We ran hybrid DFT (HSE06) on L21 Co₂FeAl (-1.5% uniaxial strain along [111]) and found that its density of states within about 0.2 eV of the Fermi level is 0.286 states/eV per atom, its spin polarisation near the Fermi level is -1.83 %, its largest spin moment on one atom is 3.171 μB, its energy relative to the unstrained cell is 2.507 meV/atom and its uniaxial stress, positive in tension is -5.479 GPa. In the lab, CoFe0.5Al0.5 (Pm-3m) shows an ordered moment of 2.68 μB (film, 10 nm, for Fe, 300 K, XMCD sum rules). We ran DFT (r2SCAN) on rhombohedral ScInC (R3̄m) (on the lattice of ScInO) and found that its density of states within about 0.2 eV of the Fermi level is 0.466 states/eV per atom, its Drude plasma energy (mean over directions) is 4.784 eV, its Drude plasma energy (in the basal plane) is 5.250 eV, its Drude plasma energy (along c) is 3.679 eV, its resistivity times mean free path, ρλ (mean over directions) is 13.39 10⁻¹⁶ Ω m² and its resistivity times mean free path, ρλ (in the basal plane) is 11.17 10⁻¹⁶ Ω m². We ran DFT (r2SCAN) on tetragonal MoGa₂Al (I4/mmm) and found that its density of states within about 0.2 eV of the Fermi level is 0.738 states/eV per atom, its mean Fermi velocity is 3.495 10⁵ m/s, its Drude plasma energy (mean over directions) is 4.551 eV, its Drude plasma energy (in the basal plane) is 4.003 eV, its Drude plasma energy (along c) is 5.486 eV and its resistivity times mean free path, ρλ (mean over directions) is 10.26 10⁻¹⁶ Ω m². We ran TM on rhombohedral MgSi₂ (R3̄m) (on the lattice of MgGe2) and found that its density of states within about 0.2 eV of the Fermi level is 0.284 states/eV per atom and its mean Fermi velocity is 7.076 10⁵ m/s. When Ge4AsP3 (I4mm) (at 3 GPa) is calculated with DFT (r2SCAN), the density of states within about 0.2 eV of the Fermi level is 0.191 states/eV per atom. We ran DFT (PBEsol) on trigonal cadmium nitride (P3̄m1) and found that its density of states within about 0.2 eV of the Fermi level is 0.099 states/eV per atom. We ran WC on orthorhombic WMoPtNi (Pmmm) and found that its density of states within about 0.2 eV of the Fermi level is 0.888 states/eV per atom and its mean Fermi velocity is 3.373 10⁵ m/s. When rhombohedral PdPtF₆ (R3̄) (-1% uniaxial strain along [0001]) is calculated with hybrid DFT (HSE06) (remark: doubtful: it relaxed to a cell whose proportions differ from the given one's by over 8%), the density of states within about 0.2 eV of the Fermi level is 0.553 states/eV per atom, the energy relative to the unstrained cell is 0.152 meV/atom and the uniaxial stress, positive in tension is -0.316 GPa.